Simulation summary

With r2SCAN, we obtain for tetragonal AgCu<sub>3</sub> (space group I4/mmm) a calculated density of 9.576 g/cm³, an average nearest-neighbor distance of 2.633 Å, an a of 3.733 Å, a unit-cell parameter c of 7.429 Å and an Ag-site bond length averaged over the 8 nearest neighbours of 2.633 Å. Calculations on Sr2TeSe2 (space group I4/mmm) with r2SCAN yield an atomic volume of 31.2 Å³ per atom. With rigid-ion Morse (force field), we obtain for cubic Ca<sub>3</sub>GeO<sub>5</sub> (space group P-43m) an atomic volume of 14.8 Å³ per atom. Calculations on Ta4NbMo5 (space group P4/mmm) with SevenNet-l3i5 (machine-learned potential) yield a bulk modulus B of 229 GPa. Calculations on tetragonal V<sub>3</sub>Hf (space group P4/nmm) with r2SCAN yield an atomic volume of 15.4 Å³ per atom. With PBEsol, we obtain for orthorhombic Mo<sub>5</sub>Al (space group Cmmm) ((010) plane strained biaxially by -1.5%) an atomic volume of 15.0 Å³ per atom. With LDA, we obtain for rhombohedral HoAgO<sub>2</sub> (space group R-3m) (remark: not the ground state) a near-Fermi-level density of states (DOS, window half-width ≈ 0.2 eV) of 3.166 states/eV per atom, an average v<sub>F</sub> of 0.244 10⁵ m/s, a spin polarization ratio near the Fermi energy of -99.84 % and a maximum local spin moment of 3.803 μ_B. Calculations on monoclinic Bi<sub>4</sub>Sb<sub>2</sub>Te<sub>9</sub> (space group Cm) with rev-vdW-DF2 yield an atomic volume of 34.1 Å³ per atom. With PBEsol, we obtain for tetragonal Bi<sub>2</sub>YbO<sub>4</sub>I (space group P4/mmm) (remark: 4f levels left out) a computed band gap of 0.00 eV. Calculations on tetragonal BaYMn2O6 (space group P4/mmm, No. 123) with MACE-MPA-0 (machine-learned potential) yield a C44 of 88.97 GPa, a Hill-averaged Poisson ratio of 0.262, a longitudinal acoustic velocity (polycrystalline average) of 6.801 km s⁻¹, a transverse wave speed c<sub>T</sub> in a polycrystalline solid of 3.861 km s⁻¹ and a Debye characteristic temperature from elastic data of 557.9 K. With WC, we obtain for tetragonal NiPt<sub>3</sub> (space group P4/mmm) (ε_[001] = +1.6%, uniaxial) a near-Fermi-level density of states (DOS, window half-width ≈ 0.2 eV) of 1.511 states/eV per atom, an average v<sub>F</sub> of 3.278 10⁵ m/s, a spin polarization ratio near the Fermi energy of -20.82 % and a maximum local spin moment of 0.745 μ_B. Calculations on MoTiGaC (space group P-3m1) (on the lattice of MoCrGaC) with r2SCAN yield an average nearest-neighbor distance of 2.210 Å and a Ti-site bond length averaged over the 3 nearest neighbours of 2.047 Å. Calculations on cubic RhZnTe (space group F-43m) ((110) plane strained biaxially by +2.4%) with PBEsol+DMFT yield a largest persistent d-electron local moment in the paramagnet of 0.041 μ_B, a largest equal-time local magnetic moment of any d shell of 1.071 μ_B and a quasiparticle mass renormalization of 1.082. With r2SCAN, we obtain for cubic Bi<sub>3</sub>Ba<sub>4</sub>LiO<sub>12</sub> (space group Im-3m) (ε_[111] = +2%, uniaxial) an atomic volume of 15.5 Å³ per atom. Calculations on orthorhombic Sn<sub>2</sub>Co<sub>2</sub>Au (space group Pmma) (at the lattice parameters of CuCo<sub>2</sub>Sn<sub>2</sub>) with PBEsol yield a computed band gap of 0.00 eV. With r2SCAN, we obtain for tetragonal Ir<sub>4</sub>TaCa<sub>2</sub>Si<sub>3</sub> (space group P-4m2) a C33 of 252.7 GPa, a C44 of 64.92 GPa, a Hill-averaged Poisson ratio of 0.325, a longitudinal acoustic velocity (polycrystalline average) of 4.834 km s⁻¹, a transverse wave speed c<sub>T</sub> in a polycrystalline solid of 2.463 km s⁻¹ and a Debye characteristic temperature from elastic data of 316.6 K. Calculations on CdH12TeO9 (space group R3) with r2SCAN (remark: without LO-TO splitting) yield a maximum zone-center phonon frequency (no LO-TO splitting) of 3421 1/cm. Calculations on monoclinic Co<sub>3</sub>NiPt<sub>2</sub> (space group C2/m) with rVV10 yield a magnetic moment of 1.08 Bohr magnetons per atom. With PBEsol, we obtain for Ag3AsS3 (space group R3c) a computed band gap of 0.79 eV. Experiment gives it a band gap of 2.0 eV (approximate). Calculations on MgZrO3 (space group R-3c) with r2SCAN yield an atomic volume of 12.1 Å³ per atom. With LAK, we obtain for Ge2SbTe2Se (space group Pm) a computed band gap of 0.00 eV. Calculations on L10 NiFe (under 8 GPa) with LDA yield a near-Fermi-level density of states (DOS, window half-width ≈ 0.2 eV) of 0.666 states/eV per atom, an average v<sub>F</sub> of 4.273 10⁵ m/s, a spin polarization ratio near the Fermi energy of -16.52 % and a maximum local spin moment of 2.402 μ_B. When NiFe (alloy, Fm-3m) at ambient pressure is measured, the ordered moment is 2.6 μB (for Fe, neutron diffuse scattering). With r2SCAN, we obtain for stannite SnCdCu<sub>2</sub>Te<sub>4</sub> ((110) plane strained biaxially by +2.4%) a ΔE vs. the undeformed cell of 9.190 meV atom⁻¹ and a mean biaxial stress (tension positive) of 2.022 GPa. Calculations on orthorhombic MnCoSi (space group Pnma) (+3% biaxial strain in the (001) plane, other dimensions held) with PET-OMat-S (machine-learned potential) yield a ΔE vs. the undeformed cell of 22.32 meV atom⁻¹ and a mean biaxial stress (tension positive) of 9.487 GPa. With r2SCAN+rVV10, we obtain for cubic SnNb (space group P2<sub>1</sub>3) (remark: doubtful: it includes the strain energy of another functional's geometry) a structural energy difference relative to the I4/mmm form of -74.90 meV atom⁻¹. With GW (G0W0 from PBEsol), we obtain for cubic TiZr<sub>3</sub>O<sub>8</sub> (space group P-43m) (under 5 GPa) a computed lowest direct band-gap energy E<sub>dir</sub> of 5.456 eV. Calculations on Mn2Co3Sn (space group P-3m1) (on the lattice of Mn2Co3Ge) with PBEsol yield a magnetic moment of 1.50 Bohr magnetons per atom. With r2SCAN, we obtain for monoclinic Bi<sub>2</sub>Ga<sub>2</sub>In<sub>2</sub>AsSb (space group C2) an atomic volume of 31.7 Å³ per atom. With r2SCAN, we obtain for tetragonal Al<sub>5</sub>N<sub>3</sub>P<sub>2</sub> (space group I4/mmm) a computed band gap of 0.00 eV. Calculations on bixbyite-type iron sesquioxide with r2SCAN (remark: doubtful) yield a bulk modulus B of 198 GPa. Experimentally, Fe2O3 (hematite (corundum), R-3c) has a bulk modulus of 225 GPa (298 K, isothermal, K' fixed at 4). Calculations on tetragonal dicobalt boride (space group I4/mcm) with MS-B86bl yield a near-Fermi-level density of states (DOS, window half-width ≈ 0.4 eV) of 0.664 states/eV per atom, a spin polarization ratio near the Fermi energy of -47.22 % and a maximum local spin moment of 1.314 μ_B. In experiments on it, the ordered moment is 0.8 μB (tetragonal CuAl2-type, for Co). Calculations on rhombohedral NbAu<sub>3</sub>S<sub>3</sub>Se (space group R3m) with LAK yield a computed lowest direct band-gap energy E<sub>dir</sub> of 1.447 eV.